potassium azide (R-3m) by evGW0@r2SCAN -> computed VBM–CBM gap 7.40 eV
full-Heusler VFe<sub>2</sub>Ga by HSE06 hybrid DFT -> computed VBM–CBM gap 1.11 eV
SrPdP (P6<sub>3</sub>/mmc) by HSE06 hybrid DFT -> compression modulus 79 GPa
NaCl-type calcium monotelluride by r2SCAN meta-GGA -> average lattice thermal conductivity at 300 K 10.68 W m⁻¹ K⁻¹, κ<sub>l</sub>,avg (300 K, no isotope scattering) 11.12 W m⁻¹ K⁻¹
ZnRh<sub>2</sub>NiC (P4/mmm) by r2SCAN meta-GGA -> N(E) within ~0.2 eV of E<sub>F</sub> 0.205 states/eV per atom
paramontroseite VO2 (Pnma), +1.2% biaxial strain in the (010) plane by r2SCAN meta-GGA -> lattice parameter a 9.397 Å, lattice constant b 2.829 Å, unit-cell parameter c 4.865 Å, calculated density 4.259 g/cm³, nearest-neighbor distance averaged over all atoms 1.853 Å, shortest O–neighbor distance in the first coordination shell 1.847 Å [lab value: VO2 (Pnma): a = 9.39, b = 2.93, c = 4.89 Å (diffraction, on the paper's own axes); unstrained VO2 (paramontroseite, orthorhombic, Pnma): density = 4 g/cm³]
Rb<sub>3</sub>K<sub>3</sub>Te<sub>2</sub>F<sub>2</sub> (Fmmm) by PET-MAD-S 1.6 (machine-learned potential) -> polycrystalline transverse sound velocity 1.937 km s⁻¹, Debye temperature from elastic constants 203.5 K
BAl<sub>3</sub>P<sub>3</sub>As (Pmm2) by HSE06 hybrid DFT (remark: doubtful: it includes the strain energy of another functional's geometry) -> formation enthalpy -0.43 eV/atom
TiRh<sub>2</sub>Al<sub>3</sub> (P4/mmm), +1.5% (001) biaxial strain by AM05 -> N(E) within ~0.2 eV of E<sub>F</sub> 0.404 states/eV per atom, elastic strain energy 4.484 meV per atom, average in-plane normal stress (+ tensile, − compressive) 3.469 GPa
Hf<sub>6</sub>PtAl<sub>2</sub> (P-62m), -2% (11-20) biaxial strain by HSE06 hybrid DFT -> computed VBM–CBM gap 0.00 eV
CaTaIr (P4/nmm), in the CaHfIr lattice by r2SCAN meta-GGA -> computed VBM–CBM gap 0.00 eV
Mo<sub>8</sub>FeW (P-1) by PBEsol+SOC (remark: not the ground state) -> total magnetic moment per atom 0.26 μB/atom
SrFeCoP<sub>2</sub> (I-4m2) by HSE06 hybrid DFT -> lowest Γ-point phonon frequency excluding acoustic modes (imaginary reported as negative) 120.1 cm^-1
niobium gallium carbide MAX phase, +2.4% (10-10) biaxial strain by r2SCAN meta-GGA (remark: without LO-TO splitting) -> highest phonon wavenumber at q = 0 (without LO–TO splitting) 640 cm^-1
CaCo<sub>2</sub>Si<sub>2</sub> (I4/mmm), +3% [110] uniaxial strain by DFT (PBEsol) -> computed VBM–CBM gap 0.00 eV
B3As2Sb (I-4m2), at 5 GPa by HSE06 hybrid DFT -> computed lowest direct band-gap energy E<sub>dir</sub> 1.525 eV
Zr6CuSi2 (P-62m) by r2SCAN meta-GGA -> cell volume per atom 19.6 Å³/atom
pyrite-type lead(IV) oxide by MS1 -> cell volume per atom 13.2 Å³/atom [lab value: PbO2 (P42/mnm): volume = 13.88 Å³/atom (diffraction)]
Ba<sub>4</sub>PBiO (I4mm), +1.5% shear deformation between [100] and [001] by vdW-DF-cx -> computed VBM–CBM gap 0.76 eV
In<sub>2</sub>GaAs<sub>2</sub>Sb (P-3m1), +1.12% shear deformation between [0001] and [1-100] by HISS+SOC -> computed VBM–CBM gap 0.00 eV
YAuAg (Cmcm) by vdW-DF3-opt2 -> cell volume per atom 21.2 Å³/atom
Na<sub>2</sub>In<sub>2</sub>S<sub>3</sub>Se (C2) by r2SCAN meta-GGA (remark: without LO-TO splitting) -> highest phonon wavenumber at q = 0 (without LO–TO splitting) 330 cm^-1
Zr<sub>2</sub>HfN (Immm) by HSE06 hybrid DFT -> computed VBM–CBM gap 0.00 eV
Na<sub>2</sub>CdSSe (Cm) by DFT (PBEsol) -> cell volume per atom 23.2 Å³/atom